| formula | symmetry | system | functional | volume per atom [Å3/atom] | measured |
|---|---|---|---|---|---|
| sodium metaborate | Cmc21, No. 36 | - | DFT-r2SCAN | 12.9 | NaBO2 (R-3c): volume 11.08 Å³/atom (diffraction) |
| GaAl4N5 | R3m, No. 160 | under 2 GPa | DFT-PBEsol | 10.6 | - |